Simulation summary

Crystal  Symmetry  Case  Functional  Remark  Result  experiment
Nb3Ru5Cu4  Pmmm  -  PBEsol  without LO-TO splitting  highest optical phonon frequency at Γ 255 cm⁻¹  -
TaZrCN  R-3m  -  SevenNet-0 (machine-learned potential)  -  E_f -1.09 eV/atom  -
GeMnSe4  C2/m  -  HSE06  -  theoretical electronic band gap 0.00 eV  -
RuNi2Al3  P-3m1  under biaxial strain of +1.5% in the (11-20) plane  MS-PBEl  -  electronic density of states near the Fermi level (within about 0.2 eV) 0.514 states/eV per atom  -
PbFe4As10O22  P-1  under biaxial strain of -0.5% in the (001) plane  r2SCAN+rVV10  not the ground state  mean atomic volume 14.6 Å3/atom  unstrained PbFe4As10O22 (P-1): volume 15.02 Å³/atom (diffraction)
CaSn2  R-3m  -  r2SCAN  -  E_f -0.55 eV/atom  -
PbSbAsO6  P312  -  PBEsol  -  harmonic average of the effective mass of holes over crystal directions 0.642 m_0; G_Hill 50.49 GPa; Young's modulus (Voigt–Reuss–Hill average) 131.7 GPa; C11 246.4 GPa; C12 117.8 GPa  -
Cu2HgGeSeTe3  Cm  -  r2SCAN  -  mean atomic volume 27.3 Å3/atom  -